Calculated properties

At the r2SCAN level, monoclinic Cu2IrO5 [C2/c] shows a volume of 10.3 Å³ per atom.
In the lab, Co2HfSn (Fm-3m) shows a volume of 15.03 Å³/atom (diffraction). According to r2SCAN, full-Heusler Co2HfSn has a volume of 15.0 Å³ per atom.
At the r2SCAN level, monoclinic Pb3Pd5 [P2/c] shows a volume of 19.0 Å³ per atom.
According to r²SCANh, monoclinic CdMg4O5 [P21/m] has a volume of 11.9 Å³ per atom.
At the r2SCAN level, Tb6Zr6N11 [P-31m] shows a volume of 14.0 Å³ per atom.
According to r2SCAN, tetragonal CuO6RhV [P-421m] has a volume of 9.9 Å³ per atom.
At the r²SCAN+rVV10 level, hexagonal Ba2CuMg2P3 [P63/mmc] shows a volume of 24.1 Å³ per atom.
According to r2SCAN, rhombohedral O8W3Zn3 [R3m] has a volume of 11.1 Å³ per atom.
Experimentally, HgAl2S4 (I-4) has a volume of 22.07 Å³/atom (diffraction). At the r2SCAN level, HgAl2S4 [Fd-3m] shows a volume of 19.6 Å³ per atom.
According to r²SCAN+rVV10, monoclinic Ac5F3Sb4 [C2] has a volume of 30.7 Å³ per atom.
At the r²SCAN+rVV10 level, OsIr2 [P4/mmm] shows a volume of 14.0 Å³ per atom.
According to r2SCAN, orthorhombic Cd3CsPt2 [Cmcm] has a volume of 25.5 Å³ per atom.
According to r²SCAN+rVV10, cubic Bi12O20Sb [I23] has a volume of 16.1 Å³ per atom.
According to HSE06+D3, PbThO4 [Pca21] has a volume of 13.8 Å³ per atom.
According to r2SCAN, monoclinic CaN10Ta4Ti2 [Cm] has a volume of 12.1 Å³ per atom.
According to r2SCAN, orthorhombic AgCdZr [Pnma] has a volume of 20.1 Å³ per atom.
At the r²SCAN+rVV10 level, tetragonal Li2N4SiW [I-42m] shows a volume of 10.8 Å³ per atom.
In the lab, Pb2YSbO6 (C2/c) shows a volume of 14.33 Å³/atom (300 K, diffraction). According to r2SCAN, Pb2YSbO6 [P2/c] has a volume of 14.5 Å³ per atom.
According to r²SCAN+rVV10, orthorhombic AgInMgTe3 [C2221] has a volume of 33.4 Å³ per atom.
According to r²SCAN+U, hexagonal Ca5HO13V3 [P63] has a volume of 13.2 Å³ per atom.
At the r2SCAN level, orthorhombic Bi2Cu3O3Se3Y [Pmmn] shows a volume of 16.9 Å³ per atom.
At the HSE06+D3 level, B2SbAs [I-42d] shows a volume of 15.1 Å³ per atom.
At the r2SCAN level, tetragonal Be3LiNaO4 [I41/a] shows a volume of 7.9 Å³ per atom.
At the LDA level, tetragonal Be3Pd2Rh3 [P4/mmm] shows a volume of 11.2 Å³ per atom.
According to r2SCAN, Nb4Mo2C5 [C2/m] has a volume of 11.9 Å³ per atom.
At the r2SCAN level, HoNi6Pt24Pb [P4/mmm] shows a volume of 15.1 Å³ per atom.
At the r2SCAN level, tetragonal LaPtZr2 [P42/nbc] shows a volume of 24.1 Å³ per atom.
According to r²SCAN+rVV10, Ba7PoS6 [R-3] has a volume of 34.4 Å³ per atom.
At the r2SCAN level, orthorhombic NiPt2Sr5Zn2 [Cmcm] shows a volume of 28.1 Å³ per atom.
At the r²SCAN+rVV10 level, orthorhombic As3Ba4InTe [Pbam] shows a volume of 36.3 Å³ per atom.
At the r2SCAN level, tetragonal NbSbSeSi2Zr [P4/nmm] shows a volume of 18.5 Å³ per atom.
According to r2SCAN, tetragonal Mo2N3W [P4/mmm] has a volume of 11.4 Å³ per atom.